DFT results

RbKTe [P4/nmm] was studied in PBEsol (remark: doubtful: two programs disagree under PBEsol; without LO-TO splitting), where its highest zone-center phonon frequency equals 139 cm⁻¹.

Within SevenNet-0 (machine-learned potential), Ba$_2$IrAuN [P4/mmm] (remark: without LO-TO splitting) is found to have a highest zone-center phonon frequency of 781 cm⁻¹.

As measured, unstrained As2Te3 (R-3m) has a highest zone-centre phonon of 198.3 cm⁻¹ (powder, 295 K, Raman scattering). Within r2SCAN+D3(BJ), rhombohedral arsenic tritelluride (+1.6% biaxial strain in the (0001) plane, other dimensions held) (remark: without LO-TO splitting) is found to have a highest zone-center phonon frequency of 200 cm⁻¹.

Rb$_4$Li$_2$BiSb [Amm2] was studied in PBEsol (remark: without LO-TO splitting), where its highest zone-center phonon frequency equals 422 cm⁻¹.

In experiments on unstrained SiC (15R, R3m), the highest zone-centre phonon is 965 cm⁻¹ (Raman). 15R-silicon carbide (-1.6% uniaxial strain along [11-20]) was studied in PBEsol (remark: without LO-TO splitting), where its highest zone-center phonon frequency equals 930 cm⁻¹.

Within MACE-MPA-0 (machine-learned potential), Si5C2Ge3 [R3m] (at 2 GPa) (remark: without LO-TO splitting) is found to have a highest zone-center phonon frequency of 686 cm⁻¹.

Within r2SCAN+D3(BJ), Hg3As2I2 [C2/m] (at 2 GPa) (remark: without LO-TO splitting) is found to have a highest zone-center phonon frequency of 231 cm⁻¹.

Within PBEsol, Nb$_4$C$_2$PS [P$\bar{6}$m2] (remark: without LO-TO splitting) is found to have a highest zone-center phonon frequency of 639 cm⁻¹.

Within PBEsol, RbPBr$_6$ [C2/m] (remark: without LO-TO splitting) is found to have a highest zone-center phonon frequency of 352 cm⁻¹.

Within r2SCAN, MoRu$_3$Al$_2$ [P4/mmm] (remark: without LO-TO splitting) is found to have a highest zone-center phonon frequency of 353 cm⁻¹.

KSbS$_2$ [P$\bar{3}$m1] was studied in PET-OMAD-S+D3(BJ) (machine-learned potential) (remark: without LO-TO splitting), where its highest zone-center phonon frequency equals 262 cm⁻¹.

PbGeTe$_4$ [I422] was studied in HSE06 (remark: without LO-TO splitting), where its highest zone-center phonon frequency equals 185 cm⁻¹.

ZrSnS$_2$Se$_2$ [Pm] was studied in rVV10 (remark: without LO-TO splitting), where its highest zone-center phonon frequency equals 310 cm⁻¹.

emplectite (CuBiS$_2$) (at 3 GPa) was studied in r2SCAN (remark: without LO-TO splitting), where its highest zone-center phonon frequency equals 343 cm⁻¹.

CaZnOS [P63mc] (+1.5% uniaxial strain along [11-20]) was studied in PBEsol (remark: without LO-TO splitting), where its highest zone-center phonon frequency equals 602 cm⁻¹.

Au$_2$Cd$_3$ [R$\bar{3}$m] was studied in PET-MAD-S 1.6 (machine-learned potential) (remark: doubtful: it relaxed to a cell whose proportions differ from the given one's by over 8%; without LO-TO splitting), where its highest zone-center phonon frequency equals 155 cm⁻¹.

Within PBEsol, LiInTe2 [P-3m1] (-1.5% uniaxial strain along [11-20]) (remark: without LO-TO splitting) is found to have a highest zone-center phonon frequency of 251 cm⁻¹.

Within r2SCAN, Nb$_2$Ni [Fmmm] (remark: without LO-TO splitting) is found to have a highest zone-center phonon frequency of 233 cm⁻¹.

Na$_2$WO$_2$F$_4$ [C2/m] was studied in HSE06 (remark: without LO-TO splitting), where its highest zone-center phonon frequency equals 932 cm⁻¹.

SrGeN$_2$ [I$\bar{4}$2d] was studied in r2SCAN (remark: without LO-TO splitting), where its highest zone-center phonon frequency equals 784 cm⁻¹.

VTiSn$_2$C$_4$ [P3m1] was studied in r2SCAN (remark: without LO-TO splitting), where its highest zone-center phonon frequency equals 703 cm⁻¹.

BeCdZn$_2$Te$_4$ [R3m] was studied in r2SCAN (remark: without LO-TO splitting), where its highest zone-center phonon frequency equals 465 cm⁻¹.

ordered In$_{0.6}$Al$_{0.4}$N [Imm2] was studied in PBEsol (remark: without LO-TO splitting), where its highest zone-center phonon frequency equals 701 cm⁻¹.

Within PBEsol, Sc2Au4ZnGa [P4/mmm] (remark: without LO-TO splitting) is found to have a highest zone-center phonon frequency of 227 cm⁻¹.

Ge$_5$Si$_2$C [Cmm2] (at 8 GPa) was studied in HSE06 (remark: without LO-TO splitting), where its highest zone-center phonon frequency equals 670 cm⁻¹.

ZnY$_2$Sc [P4/mmm] was studied in PBEsol (remark: without LO-TO splitting), where its highest zone-center phonon frequency equals 177 cm⁻¹.

gamma'-molybdenum monocarbide [P6$_3$/mmc] (at 12 GPa) was studied in r2SCAN (remark: without LO-TO splitting), where its highest zone-center phonon frequency equals 734 cm⁻¹.

Experimentally, YNbO4 (M fergusonite (monoclinic), C2/c) has a highest zone-centre phonon of 815 cm⁻¹ (powder, Raman-active modes only, Raman spectroscopy). tetragonal yttrium niobate [I4$_1$/a] was studied in PBEsol (remark: without LO-TO splitting), where its highest zone-center phonon frequency equals 786 cm⁻¹.

Within PBEsol, Hf$_2$ZrGa$_3$ [Cmmm] (remark: without LO-TO splitting) is found to have a highest zone-center phonon frequency of 222 cm⁻¹.

Within PBEsol, CoPdAgIn [Pmmm] (remark: doubtful: it relaxed to a cell whose proportions differ from the given one's by over 8%; without LO-TO splitting) is found to have a highest zone-center phonon frequency of 212 cm⁻¹.

In experiments on unstrained CaWO4 (I41/a), the highest zone-centre phonon is 911 cm⁻¹ (room-temperature Raman scattering). Within PBEsol, calcium tungstate [P2/c] (+1.6% biaxial strain in the (100) plane, other dimensions held) (remark: without LO-TO splitting) is found to have a highest zone-center phonon frequency of 881 cm⁻¹.

VSe2 [P42/mnm] was studied in r2SCAN (remark: doubtful: it relaxed to a cell whose proportions differ from the given one's by over 8%; without LO-TO splitting), where its highest zone-center phonon frequency equals 248 cm⁻¹.